We ran DFT-HSE06 on a neutral Co interstitial in Y4Co4Ga (C2/m) (27-atom cell) and found that its density of states within about 0.4 eV of the Fermi level is 0.517 states/eV per atom.
We ran DFT (LDA) on the (11-20) surface of YNi4Ga2Al (R-3m) (10.0 Å film) and found that its work function is 4.51 eV.
When a Hg-on-In substitution (Hg(In)) in InPt7 (Fm-3m) (1 in every 4 substituted) is calculated with DFT-PBEsol, the density of states within about 0.4 eV of the Fermi level is 1.014 states/eV per atom.
When a sheet of InSiTe3 (P-31m) (1 layer) is calculated with r2SCAN+D3(BJ), the hole mass (harmonic mean over directions) is 0.341 m_e.
When Mg4Ca3Sr (P4/mmm) is calculated with MACE-MPA-0 (machine-learned potential), the elastic constant C44 is 23.28 GPa and the Poisson's ratio (Hill average) is 0.242.
When Ge substituting for Si in WMn2Si (P4/mmm) (1 in 8) is calculated with DFT-HSE06 (remark: doubtful), the net spin moment of the cell is 0.000 μB.
When a neutral Sc vacancy (V(Sc)) (site 1 of 2) in TiSc4N5 (I4/mmm) (simulation box of 50 atoms) is calculated with DFT-r2SCAN, the density of states within about 0.4 eV of the Fermi level is 0.090 states/eV per atom.
We ran DFT-PBEsol on a Hf-on-Zr substitution (Hf(Zr)) in Ta2TiZrN4 (Pmm2) ((001) biaxial strain ε_∥ = -1% (ordered-cell indexing), 1 of 4 sublattice sites) (remark: doubtful) and found that its substitution energy is -0.12 eV.
When Mn3Ir (Pm-3m) is calculated with DFT-PBEsol, the density of states within about 0.4 eV of the Fermi level is 1.393 states/eV per atom, the spin polarisation near the Fermi level is 4.85 % and the largest spin moment on one atom is 0.413 μB. Experiment gives it an ordered moment of 2.6 μB (L12 (AuCu3 type), for Mn).
We ran r2SCAN+rVV10+SOC on P substituting for Sb in Ba2MgSbO6 (Fm-3m) (1 in 4) (remark: doubtful: the average over energy may be far from the value at the Fermi level itself, and can even change the other way) and found that its density of states within about 0.4 eV of the Fermi level is 0.549 states/eV per atom.
When an Au-on-Ti substitution (Au(Ti)) in delta′-Ti2N (I41/amd) (1 in every 20 substituted) is calculated with r2SCAN+SOC, the density of states within about 0.4 eV of the Fermi level is 0.516 states/eV per atom.
When a (110) slab of NiCr4V5 (P4/mmm) (d_slab = 4.1 Å) is calculated with DFT-r2SCAN, the density of states within about 0.2 eV of the Fermi level is 1.383 states/eV per atom.
We ran DFT-r2SCAN on a Pt-on-Ni substitution (Pt(Ni)) (site 3 of 4) in Ni7Pd (P4/mmm) (dopant: Pt, 14.3%) and found that its density of states within about 0.4 eV of the Fermi level is 1.169 states/eV per atom, its spin polarisation near the Fermi level is -70.83 %, its net spin moment of the cell is 5.098 μB and its largest spin moment on one atom is 0.828 μB.
We ran SCAN+rVV10 on a (110) slab of RaO (Fm-3m) (d_slab = 10.0 Å) (remark: doubtful: it includes the strain energy of another functional's geometry) and found that its surface energy is 0.93 J/m2.
When the (100) surface of Au2Cu8Si (C2/m) (6.3 Å film) is calculated with r2SCAN+SOC, the computed band gap is 0.00 eV.
When the (0001) surface of hexagonal LaH3O3 (P63/m) (9.5 Å film) is calculated with r2SCAN+D3(BJ)+SOC, the computed band gap is 4.62 eV.
When a Re-on-Ta substitution (Re(Ta)) in TaScSr2O6 (C2/m) (1 in every 4 substituted) is calculated with r2SCAN+rVV10, the net spin moment of the cell is 2 μB and the largest spin moment on one atom is 1.033 μB.
When a (110) film of Sr5MgIn4 (about 9 Å thick) is calculated with DFT-PBEsol, the density of states within about 0.2 eV of the Fermi level is 0.894 states/eV per atom.
We ran EV93 on a N-on-O substitution (N(O)) (4-fold site) in HfLi2TeO6 (R3) (1 in every 24 substituted) and found that its net spin moment of the cell is 0.995 μB and its largest spin moment on one atom is 0.554 μB.
When a Pt-on-Ir substitution (Pt(Ir)) in ZnIr2Fe (P4/mmm) (1 in every 16 substituted) is calculated with DFT-PBEsol, the density of states within about 0.4 eV of the Fermi level is 0.880 states/eV per atom, the net spin moment of the cell is 0.000 μB and the largest spin moment on one atom is 2.343 μB.
When IrRuO4 (I41md) is calculated with DFT-r2SCAN, the density of states within about 0.4 eV of the Fermi level is 0.457 states/eV per atom, the shear modulus (Hill average) is 107.9 GPa, the Young's modulus (Hill average) is 288.3 GPa, the elastic constant C11 is 537.1 GPa, the elastic constant C12 is 74.78 GPa and the elastic constant C13 is 207.2 GPa.
When a neutral Sb vacancy in Hf3Zr3NiSb2 (P31m) (27-atom cell, from the pure elements) is calculated with MACE-MPA-0 (machine-learned potential), the defect formation energy is 3.64 eV.
We ran DFT-r2SCAN on Sn substituting for Pd in Pd2In3 (P-3m1) (25% Sn) and found that its lattice constant a is 4.501 Å, its lattice constant c is 6.449 Å, its mean distance from the doped site to its 11 nearest neighbours is 3.432 Å and its change in volume per atom is 13.31 %.
We ran DFT-HSE06 on Co5Ir4 (I4/mmm) and found that its net moment is 1.26 μB/atom.
We ran DFT-HSE06 on La substituting for Ba in BaGa3Al4 (P4/mmm) (1 in 4) and found that its substitution energy is -0.31 eV.
When a sheet of CaThBr6 (Pmma) (2 layers) is calculated with rVV10 (remark: doubtful: the cell may not be fully relaxed), the electron affinity is 4.44 eV.
We ran DFT (LDA) on a neutral Sn-on-Ge antisite in SnGeTe3 (P-31m) (30-atom cell, from the pure elements) and found that its defect formation energy is 0.05 eV.
We ran DFT-PBEsol on neutral antisite Mn on the Pt sublattice (Mn(Pt)) (site 3 of 5) in PdPt14Mn (P4/mmm) (simulation box of 32 atoms) and found that its mean outward shift of the defect site's first shell of neighbours is -0.031 Å and its largest shift of a host atom is 0.054 Å.
We ran HSE06+D3 on a free-standing 2D crystal of Sb2SSe2 (R3m) (1 layer thick) and found that its computed band gap is 1.13 eV. As measured, Sb2SSe2 (alloy, Pnma) has a band gap of 1.25 eV (nanostructure, optical absorption).
When SnCuInS3 (Ama2) is calculated with LAK (remark: doubtful: it includes the strain energy of another functional's geometry), the energy of formation is -0.51 eV/atom.
When a Se-on-I substitution (Se(I)) in CaI2 (R-3m) (1 in every 24 substituted) is calculated with HSE06+D3 (remark: doubtful: differences from other cells or methods may come from unequal k-meshes, smearings or other settings), the largest spin moment on one atom is 0.499 μB.
We ran DFT-HSE06 on a Cu-on-Ni substitution (Cu(Ni)) in Ni2CaO5 (Pmmn) (1 in every 8 substituted) and found that its density of states within about 0.4 eV of the Fermi level is 0.007 states/eV per atom, its net spin moment of the cell is 7 μB and its largest spin moment on one atom is 0.864 μB.